First-principles data

## tetragonal Fe6GaCd (P4/mmm, no. 123), lattice fixed to that of Fe6GaIn
hybrid DFT (HSE06) results
remark: doubtful: it relaxed to a cell whose proportions differ from the given one's by over 8%
calculated band gap: 0.00 eV

## orthorhombic Ta2O5 (Cmmm, no. 65), [001], [100] shear strain component = +5.4%
vdW-DF3-opt1 results
calculated band gap: 2.16 eV
measured: unstrained Ta2O5 (phase not stated): band gap = 4.2 eV (300 K)

## Ta3Ru3GeSi2 (P-62m), on the lattice of Hf3Ru3GeSi2
hybrid DFT (HSE06) results
calculated band gap: 0.00 eV

## monoclinic Y2O3 (C2/m, no. 12), at p = 10 GPa
hybrid DFT (HSE06) results
calculated band gap: 5.75 eV
measured: Y2O3 (Ia-3) at ambient pressure: band gap = 5.6 eV (approximate value)

## orthorhombic Re5Fe (Cmmm, no. 65), lattice fixed to that of Mn5Fe
DFT (LDA) results
calculated band gap: 0.00 eV

## tetragonal ordered Al0.5Ga0.5Te (P4/nmm, no. 129), ε_biax = -0.5% in the (001) plane
AM05 results
calculated band gap: 0.00 eV

## EuGe2-type BaSi2, ε_biax = -0.75% in the (11-20) plane
DFT (LDA) results
calculated band gap: 0.00 eV
measured: unstrained BaSi2 (orthorhombic): band gap = 1.3 eV (polycrystal, resistivity vs temperature)

## post-perovskite MgGeO3 (Cmcm, no. 63), ε_biax = +2% in the (100) plane
RS-DDH results
calculated band gap: 5.19 eV
measured: unstrained MgGeO3 (Pbca): optical gap = 5.68 eV (polycrystal, 295 K, diffuse reflectance)

## monoclinic Ti2AsPSe8 (C2/m, no. 12), ε_biax = -1.2% in the (001) plane
HSE06+D3(BJ) results
calculated band gap: 0.00 eV

## tetragonal MnPd5Bi (P4/mmm, no. 123), FM configuration
LDA (VWN) results
calculated band gap: 0.00 eV

## tetragonal ordered ScAs0.5Sb0.5 (P4/mmm, no. 123)
HSE03 results
calculated band gap: 0.00 eV

## CClN (I4mm)
revTPSS results
calculated band gap: 6.05 eV

## tetragonal MnFe2Pt2Pd5 (P4/mmm, no. 123)
DFT (PBEsol) results
calculated band gap: 0.00 eV

## tetragonal Ta2Ni (I4/mmm, no. 139), lattice fixed to that of Ta2Pt
MS0 results
calculated band gap: 0.00 eV
measured: unstrained Ta2Ni (C16, I4/mcm): band gap = 0 eV (a metal, no gap)

## tetragonal Ag4WO5 (I4/m, no. 87)
hybrid DFT (HSE06) results
calculated band gap: 0.81 eV

## monoclinic ordered ZnS0.5Se0.5 (Pm, no. 6)
HSE06@PBE results
calculated band gap: 2.59 eV

## monoclinic TiHfZrTaSe8 (Cm, no. 8), at p = 2 GPa
r2SCAN+D3(BJ) results
calculated band gap: 0.00 eV

## monoclinic RuO4 (C2/c, no. 15), at p = 3 GPa
TASK results
calculated band gap: 3.04 eV

## FrCrS2 (R-3m), spins parallel
r2SCANh results
calculated band gap: 2.12 eV

## monoclinic Y4SiGeTe2 (P2/m, no. 10)
DFT (PBEsol) results
calculated band gap: 0.00 eV

## HfZrPt2AlBi (I-4), +2% uniaxial strain along [001]
hybrid DFT (HSE06) results
calculated band gap: 1.20 eV

## monoclinic Ca2ZnNSb (P21/m, no. 11)
MGGAC results
calculated band gap: 0.70 eV

## hexagonal CsRbLa2O4 (P-6m2, no. 187), -3% strain along the [1-100] axis, no transverse cell relaxation
hybrid DFT (HSE06) results
calculated band gap: 4.37 eV

## hexagonal La2O3
DFT (PBEsol) results
calculated band gap: 3.77 eV
measured: band gap = 5.34 eV (optical spectra)